- Ga2 In1 Ru8 Ti2 Zn3 (I4/mmm): PET-OMat-S (machine-learned potential) (remark: without LO-TO splitting) highest phonon wavenumber at q = 0 (without LO–TO splitting) 252 cm-1
- ε-iron monosilicide (P213): LDA (remark: without LO-TO splitting) highest phonon wavenumber at q = 0 (without LO–TO splitting) 489 cm-1; vs expt.: highest zone-centre phonon 466 cm⁻¹ (cubic, single crystal, 20 K, infrared reflectivity with Kramers-Kronig analysis)
- Ce1 K1 O6 Ru2 (P4/mmm): SevenNet-l3i5 (machine-learned potential) (remark: without LO-TO splitting) highest phonon wavenumber at q = 0 (without LO–TO splitting) 759 cm-1
- B3 Ba1 Li1 N6 Pb3 (R-3m): PET-MAD-S 1.6 (machine-learned potential) (remark: without LO-TO splitting) highest phonon wavenumber at q = 0 (without LO–TO splitting) 1618 cm-1
- Pt6InAl (P4/mmm): PBEsol (remark: without LO-TO splitting) highest phonon wavenumber at q = 0 (without LO–TO splitting) 252 cm-1
- As3 In7 N1 Sb3 (R3m): MACE-MPA-0 (machine-learned potential) (remark: without LO-TO splitting) highest phonon wavenumber at q = 0 (without LO–TO splitting) 485 cm-1
- Al1 As2 Ga7 Sb6 (R3m): PET-MAD-S 1.6 (machine-learned potential) (remark: without LO-TO splitting) highest phonon wavenumber at q = 0 (without LO–TO splitting) 363 cm-1
- Li3BrI2 (Imm2): PET-OMat-S (machine-learned potential) (remark: without LO-TO splitting) highest phonon wavenumber at q = 0 (without LO–TO splitting) 319 cm-1
- ordered Sc3Ga0.5Al0.5 (P-6m2): MACE-MPA-0 (machine-learned potential) (remark: without LO-TO splitting) highest phonon wavenumber at q = 0 (without LO–TO splitting) 239 cm-1
- TmZnIn (P63/mmc): MACE-MPA-0 (machine-learned potential) (remark: without LO-TO splitting) highest phonon wavenumber at q = 0 (without LO–TO splitting) 165 cm-1
- ordered Ta0.5Nb0.5W3 (P4/mmm): PET-MAD-S 1.6 (machine-learned potential) (remark: without LO-TO splitting) highest phonon wavenumber at q = 0 (without LO–TO splitting) 224 cm-1
- Mo1 N2 Nb1 Zr1 (R3m): PET-OMat-S (machine-learned potential) (remark: without LO-TO splitting) highest phonon wavenumber at q = 0 (without LO–TO splitting) 530 cm-1
- F3 K1 Pt1 (Pm-3m): PBEsol (remark: without LO-TO splitting) highest phonon wavenumber at q = 0 (without LO–TO splitting) 456 cm-1
- Al2 Ga2 P3 Sb1 (R3m): PET-MAD-S 1.6 (machine-learned potential) (remark: without LO-TO splitting) highest phonon wavenumber at q = 0 (without LO–TO splitting) 445 cm-1
- As5 In6 P1 (C222): GFN1-xTB (tight binding) (remark: without LO-TO splitting) highest phonon wavenumber at q = 0 (without LO–TO splitting) 326 cm-1
- La1 Pb1 Ru1 (P4/nmm): HSE06 (remark: without LO-TO splitting) highest phonon wavenumber at q = 0 (without LO–TO splitting) 172 cm-1
- Sc4SbS2 (Cmcm): PBEsol (remark: without LO-TO splitting) highest phonon wavenumber at q = 0 (without LO–TO splitting) 406 cm-1
- Nb5 W4 (I4/mmm): MACE-MPA-0 (machine-learned potential) (remark: without LO-TO splitting) highest phonon wavenumber at q = 0 (without LO–TO splitting) 236 cm-1
- Al2 Ga1 In5 N4 Sb4 (Pm): PET-MAD-S 1.6 (machine-learned potential) (remark: without LO-TO splitting) highest phonon wavenumber at q = 0 (without LO–TO splitting) 682 cm-1
- K1 Rh1 S2 (R3m): PBEsol (remark: without LO-TO splitting) highest phonon wavenumber at q = 0 (without LO–TO splitting) 326 cm-1
- Al4 Ga2 In1 N7 (R3m): PET-MAD-S 1.6 (machine-learned potential) (remark: without LO-TO splitting) highest phonon wavenumber at q = 0 (without LO–TO splitting) 823 cm-1
- B2 Ba2 O6 Zn1 (R-3m): PBEsol (remark: without LO-TO splitting) highest phonon wavenumber at q = 0 (without LO–TO splitting) 1196 cm-1
- C3H20Cl2N2O5Pt (P-1): r²SCAN+D3(BJ) (remark: without LO-TO splitting) highest phonon wavenumber at q = 0 (without LO–TO splitting) 3780 cm-1
- HfTiSn4Al6 (I-42m): PET-MAD-S 1.6 (machine-learned potential) (remark: without LO-TO splitting) highest phonon wavenumber at q = 0 (without LO–TO splitting) 297 cm-1